DFT results

Ta2TiVSi4 (P2/m) was studied in DFT (PBE), where its average volume per atom equals 16.2 Å^3/atom.

gallium arsenide (R-3m, #166) was studied in DFT (PBEsol), where its average volume per atom equals 23.0 Å^3/atom. Experiment gives GaAs (F-43m) a volume of 22.59 Å³/atom (diffraction).

Within SevenNet-0+D3(BJ) (machine-learned potential), bulk Janus 3R-MoSSe ((0001) in-plane biaxial strain of -1%) is found to have an average volume per atom of 18.3 Å^3/atom.

Zn3Cd2S3Se2 (R3m, #160) was studied in DFT-LDA, where its average volume per atom equals 22.0 Å^3/atom.

AlAg (P-6m2, #187) ((0001) in-plane biaxial strain of +1%) was studied in TPSS, where its average volume per atom equals 16.6 Å^3/atom. In experiments on unstrained AlAg (R-3m), the volume is 17.18 Å³/atom (diffraction).

ZrSi3O8 (P3, #143) (uniaxial [0001] strain of +0.8%) was studied in PET-OMAD-S (machine-learned potential), where its average volume per atom equals 18.7 Å^3/atom.

SnGe3O8 (Immm, #71) was studied in PET-OMat-S+D3(BJ) (machine-learned potential), where its average volume per atom equals 10.3 Å^3/atom.

HfN (P-6m2) was studied in r2SCAN meta-GGA, where its average volume per atom equals 11.8 Å^3/atom. In the lab, HfN (Fm-3m) shows a volume of 11.53 Å³/atom (diffraction).

Within r2SCAN+rVV10, ReSSe (R3m) (remark: doubtful: it relaxed to a cell whose proportions differ from the given one's by over 8%) is found to have an average volume per atom of 19.6 Å^3/atom.

GeV4C4Sn (P3m1, #156) was studied in DFT (PBEsol), where its average volume per atom equals 13.2 Å^3/atom.

AlGa3In2N6 (Cm, #8) was studied in PET-MAD-S 1.6 (machine-learned potential), where its average volume per atom equals 12.5 Å^3/atom.

Within DFT (PBE), cubic lanthanum ferrite is found to have an average volume per atom of 11.7 Å^3/atom. Experimentally, LaFeO3 (Pnma) has a volume of 12.10 Å³/atom (50 K, diffraction).

WMoSi4 (P4/mmm) (+2% uniaxial strain along [110]) was studied in PET-OMat-S (machine-learned potential), where its average volume per atom equals 13.8 Å^3/atom.

Bi2Mg2Ca (P-3m1, #164) was studied in PET-OMAD-S (machine-learned potential), where its average volume per atom equals 29.4 Å^3/atom. Experimentally, it has a volume of 29.57 Å³/atom (173 K, diffraction).

Within PET-MAD-S 1.6 (machine-learned potential), LiK5Se3 (P-62m, #189) (P = 2 GPa) is found to have an average volume per atom of 30.7 Å^3/atom.

Within rigid-ion Morse (force field), ZnMgO2 (Pmm2, #25) (P-4m2 ordered phase) is found to have an average volume per atom of 11.9 Å^3/atom.

Ti3O (P312, #149) was studied in DFT (PBEsol), where its average volume per atom equals 13.2 Å^3/atom. In the lab, Ti3O (P-31c) shows a volume of 13.72 Å³/atom (diffraction).

Within DFT-LDA, Sr2H2ClBr (P4mm, #99) (uniaxial [100] strain of +1.6%) is found to have an average volume per atom of 19.2 Å^3/atom.

Within DFT (PBEsol), SnCu (P6/mmm, #191) is found to have an average volume per atom of 18.8 Å^3/atom. Experimentally, SnCu (P63/mmc) has a volume of 19.33 Å³/atom (diffraction).

Within GFN1-xTB (tight binding), Ni3CoSi8 (Pmmm, #47) (P = 15 GPa) is found to have an average volume per atom of 13.1 Å^3/atom.

Within DFT (PBE), anti-CdI2-type Ti2O (P-3m1) (-1.5% biaxial strain in the (0001) plane) is found to have an average volume per atom of 12.1 Å^3/atom.

Within DFT (PBEsol), TiSiO4 (C2) is found to have an average volume per atom of 20.6 Å^3/atom.

Within DFT (PBE), Co6TiGe6 (P6/mmm, #191) ((11-20) in-plane biaxial strain of +2%) is found to have an average volume per atom of 13.5 Å^3/atom.

Within revPBE+D3, chalcopyrite copper indium diselenide (I-42d, #122) (uniaxial [001] strain of -3%) is found to have an average volume per atom of 24.7 Å^3/atom. In the lab, unstrained CuInSe2 (I-42d) shows a volume of 24.26 Å³/atom (diffraction).